Simulation summary

Q: What does GGA-PBE give for rocksalt NdSe (Fm-3m, #225)?
A: The volume is 27.5 Å3/atom.
When it is measured, the volume is 24.25 Å³/atom (diffraction).